GFN1-xTB (tight binding) run on In4GaBN6 in Cm (remark: without LO-TO splitting) finished: maximum zone-center phonon frequency (no LO-TO splitting) = 742 cm-1
vdW-DF run on ordered Hf0.25Zr0.75S2 in P-4m2 (remark: without LO-TO splitting) finished: maximum zone-center phonon frequency (no LO-TO splitting) = 370 cm-1
DFT-LDA run on 1T-hafnium disulfide in P-3m1, (0001) in-plane biaxial strain of -2% (remark: without LO-TO splitting) finished: maximum zone-center phonon frequency (no LO-TO splitting) = 353 cm-1 [lab value: unstrained HfS2 (P-3m1): highest zone-centre phonon 336 cm⁻¹ (single crystal, Raman scattering)]
PET-OMat-S (machine-learned potential) run on BaFe2ZrO6 in R3 (remark: without LO-TO splitting) finished: maximum zone-center phonon frequency (no LO-TO splitting) = 641 cm-1
PET-OMAD-S (machine-learned potential) run on Hf3GeSi2N8 in Pm (remark: without LO-TO splitting) finished: maximum zone-center phonon frequency (no LO-TO splitting) = 941 cm-1
MACE-MPA-0 (machine-learned potential) run on Hg2MgSTe2 in Imm2, +2% [100] uniaxial strain (remark: without LO-TO splitting) finished: maximum zone-center phonon frequency (no LO-TO splitting) = 258 cm-1
r2SCAN+rVV10 run on HfPtS2Se2 in P2/m (remark: without LO-TO splitting) finished: maximum zone-center phonon frequency (no LO-TO splitting) = 328 cm-1
PET-OMat-S (machine-learned potential) run on YSc2N3 in I4/mmm, +1.6% biaxial strain in the (001) plane (remark: without LO-TO splitting) finished: maximum zone-center phonon frequency (no LO-TO splitting) = 579 cm-1
PET-MAD-S 1.6 (machine-learned potential) run on GaInPSb in R3m (remark: without LO-TO splitting) finished: maximum zone-center phonon frequency (no LO-TO splitting) = 330 cm-1
GGA-PBE run on MnFe in P4/mmm (remark: doubtful; without LO-TO splitting) finished: maximum zone-center phonon frequency (no LO-TO splitting) = 169 cm-1
GGA-PBE run on MgTlH3 in Pm-3m, (110) in-plane biaxial strain of +2% (remark: without LO-TO splitting) finished: maximum zone-center phonon frequency (no LO-TO splitting) = 1082 cm-1
MACE-MPA-0 (machine-learned potential) run on LiC in Immm, (001) in-plane biaxial strain of +1% (remark: without LO-TO splitting) finished: maximum zone-center phonon frequency (no LO-TO splitting) = 1764 cm-1 [lab value: unstrained LiC (Immm): highest zone-centre phonon 1872 cm⁻¹ (powder, Raman at room temperature)]
DFT-LDA run on rutile SnO2 in P42/mnm, +1.2% shear strain between [001] and [100] (remark: without LO-TO splitting) finished: maximum zone-center phonon frequency (no LO-TO splitting) = 749 cm-1 [lab value: unstrained SnO2 (rutile, P42/mnm): highest zone-centre phonon 779.5 cm⁻¹ (powder, 80 K, Raman spectroscopy)]
GGA-PBEsol run on NiAl2 in I4/mmm (remark: without LO-TO splitting) finished: maximum zone-center phonon frequency (no LO-TO splitting) = 454 cm-1
SevenNet-0 (machine-learned potential) run on Al2GaBNAs3 in Amm2 (remark: without LO-TO splitting) finished: maximum zone-center phonon frequency (no LO-TO splitting) = 607 cm-1
GGA-PBE run on SrAl2SnO6 in R32 (remark: without LO-TO splitting) finished: maximum zone-center phonon frequency (no LO-TO splitting) = 763 cm-1
CHGNet 0.3.0 (machine-learned potential) run on Zn2SeS in P-4m2, +2% biaxial strain in the (001) plane (remark: without LO-TO splitting) finished: maximum zone-center phonon frequency (no LO-TO splitting) = 249 cm-1
GGA-PBEsol run on In2GaAlSb4 in P3m1 (remark: without LO-TO splitting) finished: maximum zone-center phonon frequency (no LO-TO splitting) = 306 cm-1
PET-MAD-S 1.6 (machine-learned potential) run on PbCa2F6 in P-3m1 (remark: without LO-TO splitting) finished: maximum zone-center phonon frequency (no LO-TO splitting) = 386 cm-1
GGA-PBE run on ReAg in Cmmm (remark: without LO-TO splitting) finished: maximum zone-center phonon frequency (no LO-TO splitting) = 178 cm-1
GGA-PBE run on molybdenum disulfide, 2D sheet, +0.8% in-plane biaxial strain (remark: without LO-TO splitting) finished: maximum zone-center phonon frequency (no LO-TO splitting) = 458 cm-1
GGA-PBE run on CuAl2B6 in R-3m (remark: without LO-TO splitting) finished: maximum zone-center phonon frequency (no LO-TO splitting) = 893 cm-1
GGA-PBE run on rutile-type magnesium fluoride, (001) in-plane biaxial strain of +1% (remark: without LO-TO splitting) finished: maximum zone-center phonon frequency (no LO-TO splitting) = 481 cm-1 [lab value: unstrained MgF2 (rutile, P42/mnm): highest zone-centre phonon 511.2 cm⁻¹ (single crystal, 300 K, Raman spectroscopy)]
PET-OMat-S (machine-learned potential) run on Na2TlIn in F-43m (remark: without LO-TO splitting) finished: maximum zone-center phonon frequency (no LO-TO splitting) = 150 cm-1
GGA-PBE run on platinum ditelluride, 2D sheet (remark: without LO-TO splitting) finished: maximum zone-center phonon frequency (no LO-TO splitting) = 176 cm-1
PET-OMat-S (machine-learned potential) run on Hf4Ta3 in Imm2 (remark: without LO-TO splitting) finished: maximum zone-center phonon frequency (no LO-TO splitting) = 138 cm-1
GGA-PBE run on RbKSn2O3 in R-3m, biaxially strained by +1% in the (0001) plane, cell otherwise fixed (remark: without LO-TO splitting) finished: maximum zone-center phonon frequency (no LO-TO splitting) = 599 cm-1
r2SCAN+rVV10 run on boron nitride in Fmm2, (010) in-plane biaxial strain of +1.5% (remark: without LO-TO splitting) finished: maximum zone-center phonon frequency (no LO-TO splitting) = 1282 cm-1 [lab value: unstrained BN (hexagonal, P63/mmc): highest zone-centre phonon 1370 cm⁻¹ (Lorentz oscillator parameters from literature infrared data)]
optB88-vdW run on HfTe2 in P-3m1 (remark: without LO-TO splitting) finished: maximum zone-center phonon frequency (no LO-TO splitting) = 168 cm-1
DFT-LDA run on AuCu2 in P-3m1, -2% uniaxial strain along [0001] (remark: without LO-TO splitting) finished: maximum zone-center phonon frequency (no LO-TO splitting) = 260 cm-1
GGA-PBE run on wurtzite aluminum arsenide in P63mc, (0001) in-plane biaxial strain of +2% (remark: without LO-TO splitting) finished: maximum zone-center phonon frequency (no LO-TO splitting) = 341 cm-1 [lab value: unstrained AlAs (zinc blende, F-43m): highest zone-centre phonon 363 cm⁻¹ (Raman)]
GGA-PBEsol run on RuSe2 in Pnnm, -0.8% uniaxial strain along [010] (remark: without LO-TO splitting) finished: maximum zone-center phonon frequency (no LO-TO splitting) = 292 cm-1